Calculated properties

Crystal; Space group; Case; measured; Theory; Remark; Result
NiAs-type magnesium telluride; -; -; MgTe (P63mc): volume = 32.42 Å³/atom (diffraction); PBEsol; -; volume 25.8 Å^3/atom
ordered In0.5Ga0.5P0.75As0.25; R3m, rhombohedral; neutral phosphorus-site vacancy (V_P) (site 3 of 6), 48-site supercell; -; r²SCAN; -; calculated E_gap (HOMO-LUMO) 0.000 eV
phosphonium bromide (PH4Br); P4/nmm, tetragonal; -; -; rev-vdW-DF2; -; calculated direct band gap 4.203 eV
NiPt4Fe4Mn; P4mm, tetragonal; gold incorporated on the platinum sublattice (Au_Pt) (site 3 of 4), 25% Au-doped; -; HSE06; not the ground state; "electronic density of states near the Fermi level (within about 0.4 eV) 0.346 states/eV per atom; spin polarisation of the electronic states near the Fermi level -41.32 %; total spin moment m_s of the cell 19.48 μ_B; maximum site-projected spin moment 4.234 μ_B"
Rb4Au2SbBi; Amm2, orthorhombic; neutral antimony on the bismuth site (Sb_Bi), 32-site supercell; -; B1WC; -; "calculated widest gap in the density of states around E_F 1.864 eV; calculated E_gap (HOMO-LUMO) 1.864 eV"
BiSn3Rh4Sr2; P-4m2, tetragonal; neutral tin on the rhodium site (Sn_Rh) (site 2 of 3), 30-site supercell; -; HSE06; -; electronic density of states near the Fermi level (within about 0.4 eV) 0.440 states/eV per atom
HfPd4In3; I4/mmm; -; -; HISS; -; calculated energy band gap 0.00 eV
AgRhMg5; P4/mmm, tetragonal; ruthenium incorporated on the rhodium sublattice (Ru_Rh), 1 of 4 replaced; -; r2SCAN+rVV10; -; electronic density of states near the Fermi level (within about 0.4 eV) 0.378 states/eV per atom
TaTi3C; C2/m, monoclinic; phosphorus incorporated on the carbon sublattice (P_C), 1 of 6 replaced; -; SOGGA11; doubtful: it includes the strain energy of another functional's geometry; ΔE_sub 0.51 eV
Nb4W3; R-3m; (0001) surface, 6.5 Å film; -; MACE-MPA-0 (machine-learned potential); -; γ_surf 3.27 J m-2
SnCa6O8; Fm-3m, cubic; -; -; HSE06; -; "calculated widest gap in the density of states around E_F 4.864 eV; calculated E_gap (HOMO-LUMO) 4.864 eV"
SnW2S5Te; Cm, monoclinic; two-dimensional structure, thickness 1 layer; -; r2SCAN+rVV10; -; calculated energy band gap 0.56 eV
Ga3BP4; P-4m2, tetragonal; cadmium incorporated on the gallium sublattice (Cd_Ga) (site 2 of 2), 1 of 12 replaced; -; LDA; doubtful; "total spin moment m_s of the cell 0.217 μ_B; maximum site-projected spin moment 0.041 μ_B"
ordered W0.875Mo0.125; R-3m, rhombohedral; neutral molybdenum on the tungsten site (Mo_W) (site 1 of 3), W-rich case, periodic cell with 32 atoms; -; PET-OMat-S (machine-learned potential); -; defect formation energy 0.02 eV
A15 trimolybdenum silicide; -; palladium incorporated on the silicon sublattice (Pd_Si), 12.5% Pd-doped; -; HSE06; -; electronic density of states near the Fermi level (within about 0.4 eV) 0.382 states/eV per atom
AlAuHf; P31m, trigonal; neutral aluminum on the hafnium site (Al_Hf), 27-atom host supercell, chemical potentials taken from the elemental phases; -; r²SCAN; -; defect formation energy 0.99 eV